At the revPBE level, Pd2Al [#62] shows a lattice constant a of 5.506 Å, a lattice constant b of 4.128 Å and a lattice constant c of 7.903 Å. At the r2SCAN+rVV10 level, orthorhombic perovskite strontium metaplumbate shows a lattice constant a of 5.992 Å, a lattice constant b of 8.326 Å and a lattice constant c of 5.854 Å. Measurements on SrPbO3 (Pnma) find a = 5.955 Å (298 K, powder XRD, on the paper's own axes). At the BLYP level, 3C-carborundum [#216] shows a lattice constant a of 4.412 Å. In the lab, it shows a = 4.358 Å (β). At the PBEsol level, Rb2Zn3(SeO3)4 [#14] shows a lattice constant a of 14.154 Å, a lattice constant b of 7.005 Å, a lattice constant c of 14.880 Å and a cell angle β of 94.44 degrees. At the PBE+D3 level, KSb [P21/c] shows a lattice constant a of 7.097 Å, a lattice constant b of 6.926 Å, a lattice constant c of 13.257 Å and a cell angle β of 115.24 degrees. Experimentally, it has a = 7.156, b = 6.917, c = 13.355 Å (diffraction, on the paper's own axes). At the B3LYP level, spinel manganous ferrite shows a lattice constant a of 8.569 Å. In experiments on it, a = 8.517 Å (quenched from 1400 C). At the vdW-DF-cx level, tantalum(V) chloride [#12] shows a lattice constant a of 18.698 Å, a lattice constant b of 17.928 Å, a lattice constant c of 5.918 Å and a cell angle β of 90.46 degrees. According to revPBE, Ca3Fe2Si3O12 [#230] has a lattice constant a of 12.287 Å. In experiments on it, a = 12.048 Å (garnet, 298 K, X-ray diffraction). According to PBE, Na2O2 [P-62m] has a lattice constant a of 6.282 Å and a lattice constant c of 4.509 Å. In the lab, it shows a = 6.22, c = 4.47 Å (hexagonal). According to B3LYP, RbOs2O6 [#227] has a lattice constant a of 10.187 Å. Experimentally, RbOs2O6 (Fd-3m) has a = 10.108 Å (2 K, diffraction). According to PBE+D3, terbium scandate [#62] has a lattice constant a of 5.729 Å, a lattice constant b of 7.915 Å and a lattice constant c of 5.435 Å. In experiments on it, a = 5.73, b = 7.916, c = 5.464 Å (orthorhombic perovskite, Pnma setting, powder X-ray diffraction, on the paper's own axes). At the optB88-vdW level, cubic scandium(III) fluoride shows a lattice constant a of 4.042 Å. Experiment gives it a = 4.014 Å (295 K, powder X-ray diffraction). At the r2SCANh level, Ti2AlN MAX phase shows a lattice constant a of 2.964 Å and a lattice constant c of 13.598 Å. Experiment gives Ti2AlN (P63/mmc) a = 2.999, c = 13.65 Å. According to r2SCAN, diiridium trisulfide [#60] has a lattice constant a of 8.502 Å, a lattice constant b of 6.027 Å and a lattice constant c of 6.167 Å. According to PBE, ErPdBi [F-43m] has a lattice constant a of 6.691 Å. In experiments on ErPdBi (F-43m), a = 6.595 Å (300 K, powder X-ray diffraction). At the PBE+U level, distorted inverse spinel lithium copper vanadate shows a lattice constant a of 5.665 Å, a lattice constant b of 5.761 Å and a lattice constant c of 9.228 Å. As measured, LiCuVO4 (Imma) has a = 5.648, b = 5.786, c = 8.694 Å (single crystal, 1.6 K, single-crystal neutron diffraction, on the paper's own axes). At the r2SCAN0 level, GdSi [Pnma] shows a lattice constant a of 7.927 Å, a lattice constant b of 3.895 Å and a lattice constant c of 5.773 Å. When it is measured, a = 7.973, b = 3.858, c = 5.753 Å (diffraction, on the paper's own axes). At the r2SCANh level, platinous sulfide [#131] shows a lattice constant a of 3.493 Å and a lattice constant c of 6.088 Å. As measured, it has a = 3.48, c = 6.11 Å (tetragonal, X-ray diffraction). At the r2SCAN+D4 level, monoclinic lithium metaborate shows a lattice constant a of 5.842 Å, a lattice constant b of 4.349 Å, a lattice constant c of 6.327 Å and a cell angle β of 116.02 degrees. As measured, it has a = 5.853, b = 4.346 Å (monoclinic, infinite BO2 chains, single crystal, P2_1/c setting, single-crystal XRD, on the paper's own axes). At the HSE06 level, Tl2CeP2S7 [#14] shows a lattice constant a of 9.763 Å, a lattice constant b of 6.780 Å, a lattice constant c of 21.159 Å and a cell angle β of 110.06 degrees. According to revPBE, chromium germanium carbide MAX phase [#194] has a lattice constant a of 2.964 Å and a lattice constant c of 12.076 Å. Experiment gives it a = 2.95 Å (powder, X-ray diffraction). According to LAK, K2AgIn3Se6 [#15] has a lattice constant a of 11.948 Å, a lattice constant b of 11.926 Å, a lattice constant c of 21.513 Å and a cell angle β of 98.10 degrees. At the revPBE level, GdRh2 [#227] shows a lattice constant a of 7.616 Å. In the lab, GdRh2 (Fd-3m) shows a = 7.47 Å (MgCu2 type, Rh-rich sample). At the revPBE level, hcp Gd [P63/mmc] shows a lattice constant a of 3.691 Å and a lattice constant c of 5.915 Å. In the lab, it shows a = 3.63 Å (hcp, 298 K). According to r2SCAN, C15 ZrCo2 [Fd-3m] has a lattice constant a of 6.945 Å. In the lab, it shows a = 6.94 Å (MgCu2 type). At the SCAN level, alamosite (lead(II) metasilicate) shows a lattice constant a of 11.186 Å, a lattice constant b of 7.029 Å, a lattice constant c of 12.964 Å and a cell angle β of 119.61 degrees. In experiments on it, a = 11.195, b = 7.037 Å (single crystal, single-crystal X-ray diffraction, on the paper's own axes). At the BEEF-vdW level, gamma-Ge3N4 [Fd-3m] shows a lattice constant a of 8.326 Å. When it is measured, a = 8.213 Å (powder, X-ray diffraction). According to r2SCAN-L, Cs2Hg3S4 [#72] has a lattice constant a of 6.319 Å, a lattice constant b of 11.799 Å and a lattice constant c of 14.540 Å. Measurements on it find a = 6.278, b = 11.601, c = 14.431 Å (293 K, diffraction, on the paper's own axes). At the revTPSS level, calcium zinc oxysulfide [#186] shows a lattice constant a of 3.762 Å and a lattice constant c of 11.341 Å. In experiments on CaZnOS (P63mc), a = 3.757 Å (hexagonal). According to PBEsol, AuCu3-type TmPt3 has a lattice constant a of 4.030 Å. Experimentally, it has a = 4.04 Å (X-ray powder diffraction). At the r2SCAN+rVV10 level, hexagonal Sc3In [P63/mmc] shows a lattice constant a of 6.379 Å and a lattice constant c of 5.197 Å. In experiments on it, a = 6.421, c = 5.183 Å (D0_19). At the RPBE level, YFe3 [#166] shows a lattice constant a of 5.187 Å and a lattice constant c of 24.584 Å. When it is measured, a = 5.133, c = 24.6 Å (PuNi3 type).